Si: silicon with 2 B and 1 N added, and 2 Si removed, in charge state −1, structure 3faf3a
functional: our DFT code (PBEsol)
energy from the start: -0.43 eV

CH2-bridged HO–Si(O)(O)–CH2–Si–CH3 dimer unit
functional: DFT-PBE
strain and crowding energy: 1.16 eV per dimer
ionisation energy: 3.99 eV

HfO2: monoclinic HfO2 with 2 O added, in charge state −2, structure 3f228e
functional: our DFT code (PBEsol)
energy from the start: -0.28 eV

Sm5Pd2Sb [I4/mcm]
functional: DFT-r2SCAN
volume: 27.0 Å³ per atom

Lu5Ir2 (100) surface [C2/c]
functional: DFT-r2SCAN
work function: 2.78 eV

tysonite LaF3 [P-3c1]
functional: DFT-HSE06
calculated least direct gap: 9.83 eV
measured: band gap = 9.7 eV

eta-MgZn2 [P63/mmc]
functional: DFT-PBEsol
volume: 15.9 Å³ per atom
measured: volume = 16.23 Å³/atom (diffraction)

Zn3Te2Br2 [P-4m2]
functional: r2SCAN+rVV10
calculated least direct gap: 1.94 eV

ThS2Cl2 [C2/m]
functional: HSE06+D3
calculated band gap: 2.91 eV

ordered ThSn0.5Si1.5 [Imm2]
functional: r2SCAN+rVV10
net magnetic moment: 0.00 μB per atom

TlBiCl6 (010) surface [C2/m]
functional: HSE06, as a correction to r2SCAN+rVV10
ionisation energy by HSE06: 8.14 eV
electron affinity by HSE06: 5.87 eV

Th2As2N [Cmcm]
functional: DFT-r2SCAN
formation energy: -1.43 eV per atom

EuSn2Sb2 [P-3m1]
functional: r2SCAN+rVV10
remark: the magnetic order is undecided
net magnetic moment: 0.00 μB per atom

Na16W5Mo3O32 [P-43m]
functional: DFT-r2SCAN
density: 4.63 g/cm³
energy above competing phases: 0 meV/atom
cohesive energy: 5.25 eV/atom

neutral OV defect in 3C-SiC strained by (+0.8%, +0.8%, 0%)
functional: VASP (PBE, k-mesh)
zero-phonon line: 1.001 eV
Stark dipole along z: -1.19 D

TmVO4 [I41/amd]
functional: DFT-r2SCAN
mean surface energy of the equilibrium shape: 0.83 J/m²
share of the equilibrium shape on its main form of face: 62 %
flatness of the equilibrium shape: 1
elongation of the equilibrium shape: 1.65
sphericity of the equilibrium shape: 0.85
formation energy of a 5 nm particle: -3.235 eV per atom

CsPbBiF6 [P21/m]
functional: DFT-r2SCAN
formation energy: -2.68 eV per atom

ReOs [Pmma], (011) surface
functional: DFT-PBE
surface energy: 3.18 J/m²

Zn3ScAlO6 [R3m]
functional: r2SCAN+rVV10
volume: 11.1 Å³ per atom

RhAuZn2 (111) surface [P4/mmm]
functional: RPBE
adsorption energy of C by RPBE: 3.70 eV
adsorption energy of CH3 by RPBE: 1.00 eV
adsorption energy of C less that of CH3 by RPBE: 2.70 eV

LuTeI (001) surface [Pmmn]
functional: r2SCAN+rVV10
ionization potential: 5.65 eV

Pd3SnH [Pm-3m]
functional: r2SCAN+rVV10
net magnetic moment: 0.00 μB per atom

Ba2IrPt (10-10) surface [P-3m1]
functional: DFT-r2SCAN
work function: 1.81 eV

FeAlB [Cmcm]
functional: DFT-r2SCAN
volume: 10.0 Å³ per atom